## ordered In0.75Ga0.25N (Cm, no. 8)
GGA-PBEsol results
isotropic shear modulus μ (Hill approximation): 62.17 GPa
aggregate Young's modulus Y (VRH): 163.0 GPa
highest Γ-point phonon frequency of the simulation cell: 601.6 cm-1
excess enthalpy over a mechanical mixture of P63mc InN and P63mc GaN: 43.54 meV atom⁻¹
ν_VRH: 0.311
empirical-model Hv: 9.387 GPa

## Sb3AlNAs3 (Cm)
GGA-PBEsol results
frequency of the lowest Γ-point optical mode (negative values denote imaginary frequencies): 28.07 cm-1

## Au5Mn (P-62m, no. 189), [0001], [1-100] shear strain component = +6.75%
GGA-PBEsol results
theoretical bandgap energy: 0.00 eV

## ordered CdAs1.5P0.5 (C2, no. 5)
GLLB-SC results
remark: doubtful
directional harmonic mean hole mass ⟨1/mh*⟩⁻¹: 0.834 m_0

## PbCl2-type CaCl2
HSE06+BSE results
binding energy of the lowest Q = 0 exciton: 0.716 eV
real part of the complex refractive index at 589 nm with excitonic effects: 1.921
measured: CaCl2 (phase not stated): refractive index 1.52 (orthorhombic)

## LiNaK2Te2 (P-4m2, no. 115)
WC results
remark: doubtful
directional harmonic mean hole mass ⟨1/mh*⟩⁻¹: 0.655 m_0

## SnPbZnMgSe4 (P2/m, no. 10)
SevenNet-l3i5 (machine-learned potential) results
E_f: -0.62 eV atom⁻¹

## AlZnMgSr (F-43m, no. 216), at 1.5 GPa
HSE results
frequency of the lowest Γ-point optical mode (negative values denote imaginary frequencies): 109.1 cm-1

## PtPd5V2 (I4/mmm, no. 139)
HSE results
remark: not the ground state; without LO-TO splitting
highest optical phonon frequency at Γ: 244 cm-1

## MoAl2Cu (Pmmm), on the lattice of MoPt2Cu
r²SCAN results
electronic density of states near the Fermi level (within about 0.2 eV): 0.569 states/eV per atom
mean magnitude of the group velocity on the Fermi surface: 4.767 10⁵ m/s
direction-averaged Drude plasma frequency: 5.618 eV
direction-averaged ρλ: 9.410 10⁻¹⁶ Ω m²

## ordered In0.5Ga0.5Te (I4/mcm, no. 140), uniaxial strain ε = -1.5% along [100]
GGA-PBEsol results
total energy per atom referenced to zero strain: 0.791 meV atom⁻¹
uniaxial stress σ (positive in tension): -0.602 GPa

## AuAg2Zr (I4/mmm, no. 139)
PBEsol+SOC results
electronic density of states near the Fermi level (within about 0.2 eV): 0.597 states/eV per atom

## ThCaRb2Se4 (P2/m, no. 10)
GGA-PBEsol results
isotropic shear modulus μ (Hill approximation): 19.97 GPa
aggregate Young's modulus Y (VRH): 50.21 GPa
ν_VRH: 0.257
longitudinal acoustic velocity (polycrystalline average): 3.494 km s⁻¹
polycrystalline shear wave velocity: 1.997 km s⁻¹
Debye characteristic temperature from elastic data: 209.3 K

## Cu3Au-type Ni3Mn, under biaxial strain of -1.6% in the (001) plane
GGA-PBEsol results
remark: without LO-TO splitting
highest optical phonon frequency at Γ: 313 cm-1

## CsCl-type YTl (Pm-3m, no. 221)
GGA-PBEsol results
volume per atom: 26.1 A^3/atom
measured: volume 26.39 Å³/atom (diffraction)

## GaCuPdIr (F-43m, no. 216), at 10 GPa
optPBE-vdW results
remark: without LO-TO splitting
highest optical phonon frequency at Γ: 222 cm-1

## Pb2OSe (I-42d)
HSE results
remark: without LO-TO splitting
highest optical phonon frequency at Γ: 281 cm-1

## Os2SrO6 (P-31m, no. 162)
GGA-PBEsol results
volume per atom: 13.7 A^3/atom

## RbLiZnF6 (P312)
LDA results
frequency of the lowest Γ-point optical mode (negative values denote imaginary frequencies): -31.96 cm-1

## Hg2Zn2SeTe3 (P3m1, no. 156), under biaxial strain of -2.4% in the (10-10) plane
r²SCAN results
frequency of the lowest Γ-point optical mode (negative values denote imaginary frequencies): 15.80 cm-1

## low-pressure Mg3BN3, under biaxial strain of -0.8% in the (10-10) plane
PET-OMat-S (machine-learned potential) results
volume per atom: 12.6 A^3/atom
measured: unstrained Mg3BN3 (P63/mmc): volume 12.46 Å³/atom (diffraction)

## ZnCuRhHf (I-4m2, no. 119)
SCAN results
volume per atom: 14.5 A^3/atom

## ordered NbMo2.5W0.5 (I4/mmm, no. 139)
LAK results
remark: doubtful: it includes the strain energy of another functional's geometry
E_f: -0.05 eV atom⁻¹

## Ba3In4O9 (R-3)
r²SCAN results
ρ_calc: 6.828 g cm⁻³
⟨dNN⟩: 2.265 Å
cell parameter a: 5.913 Å
c-axis lattice parameter: 24.46 Å
mean bond length between the In site and its 6 nearest neighbours: 2.190 Å